Simulation summary

compound, symmetry, functional, volume [Å³/atom], lab value
TaNaN₂, #13, DFT-r2SCAN, 11.9, -
CaLiN, #131, DFT-r2SCAN, 15.3, -
lead pyrotantalate, #46, DFT-HSE06, 14.2, -
Ba2BiSb2, Immm, DFT-r2SCAN, 37.3, "volume 36.55 Å³/atom (293 K, diffraction)"
Na₅C₂N₇, #2, r2SCAN+rVV10, 14.9, -
thorium ditelluride, #225, DFT-HSE06, 35.4, -
ordered Mg₀.₅Hg₀.₂₅Cd₀.₂₅, #25, DFT-r2SCAN, 20.6, -
GaBaSbO, #63, DFT-r2SCAN, 24.1, -